GaTi3Zn2 in Cmmm
functional: r2SCAN+D3(BJ)
theoretical band gap Eg: 0.00 eV

NaNbO2 in R3m
functional: r²SCAN
electron effective mass: 1.15 mₑ

Al3As2GaN2 in Cmm2
functional: N12
formation energy from the elements: -0.34 eV per atom

Cu2KLiSe2 in C2/m
functional: PBEsol
Γ-point frequency of the computational cell's topmost phonon branch: 349.2 cm^-1

Ag2MgSiTe4 in I-4
functional: PET-MAD-S 1.6 (machine-learned potential)
Voigt–Reuss–Hill shear modulus: 14.36 GPa
isotropic Young's modulus in the Voigt–Reuss–Hill (VRH) scheme: 38.76 GPa
second-order elastic constant C11: 56.49 GPa
second-order elastic constant C12: 37.29 GPa
second-order elastic constant C13: 37.13 GPa
second-order elastic constant C33: 51.60 GPa

Ag2GeHgTe4 in I-42m
functional: PET-OMat-S (machine-learned potential)
formation energy from the elements: -0.12 eV per atom

AuMo2 in Fmmm
functional: vdW-DF-cx
density of states N(E) averaged over approximately EF ± 0.4 eV: 0.752 states/eV per atom

As2Ca2CdMgSb2Sr2 in Cm
functional: PBEsol
mean atomic volume: 28.6 Å3/atom

AlInLi2Te4 in I-4
functional: HSE12
theoretical band gap Eg: 2.88 eV

InVO4 in Cmcm
functional: r2SCAN+rVV10
mean atomic volume: 13.3 Å3/atom
lab value: volume 13.53 Å³/atom (diffraction)

Cd4PbS3Te2 in R3m
functional: LDA
formation energy from the elements: -0.43 eV per atom

KRbSnCl6 in P3m1
functional: HSE06
density: 2.709 g/cc
average nearest-neighbor distance: 2.664 Å
a: 7.151 Å
c-axis length: 6.311 Å
mean bond length at the Rb site for 15-fold coordination: 3.831 Å
mean bond length at the K site for 15-fold coordination: 3.817 Å